| Compound | Space group | Case | Functional | Remark | Result | expt. |
|---|---|---|---|---|---|---|
| Pb5S2Se3 | C2/m | Cl substituting for Se (site 2 of 2), 16.7% Cl | DFT-PBE | - | lattice constant a 14.51 Å; lattice constant b 4.315 Å; lattice constant c 10.68 Å; mean distance from the doped site to its 6 nearest neighbours 3.189 Å; change in volume per atom 0.582 % | - |
| α-Sr2CrO4 | - | - | DFT-PBE | - | lattice constant a 3.808 Å; lattice constant c 12.74 Å; density 5.235 g/cm³; mean distance to the nearest neighbour 2.105 Å; shortest distance between two atoms 1.904 Å | a = 3.819, c = 12.505 Å (powder XRD) |
| C54 titanium digermanide (001) | - | 13.2 Å film | DFT-r2SCAN | doubtful: it includes the strain energy of another functional's geometry | surface energy 1.7 J/m2 | - |
| ThCr2Si2-type BaPd2As2 | I4/mmm | Ba-site Sr (SrBa), 1 in 5 | PET-MAD-S 1.6 (machine-learned potential) | - | substitution energy 0.0 eV | - |
| CoAgAl2 | P4/mmm | - | DFT-PBEsol | - | magnetic moment 0.1 μB/atom | - |
| boron nitride (BN) | F-43m | (110) facet, 6.4 Å film | WC | - | ionization potential 6.7 eV | - |
| ScIn2AlN4 (010) | Cm | 6.8 Å film | DFT-PBE | - | ionization potential 4.9 eV | - |
| In2Ga2Sb3P | Fmm2 | - | SCAN | doubtful: it includes the strain energy of another functional's geometry | energy of mixing from InGaSb2 and InGaP2 in the P-4m2 structure 27.07 meV/atom | - |